DFT results

Crystal	Symmetry	System	expt.	Functional	Average volume per atom [Å3/atom]
rock-salt SnTe	Fm-3m	-1.6% uniaxial strain along [001]	unstrained SnTe (Fm-3m): volume 31.45 Å³/atom (diffraction)	AM05	31.2
ordered Al$_{0.25}$In$_{0.5}$Ga$_{0.25}$P$_{0.75}$Sb$_{0.25}$	Pm	under biaxial strain of -0.8% in the (001) plane	-	r2SCAN	24.8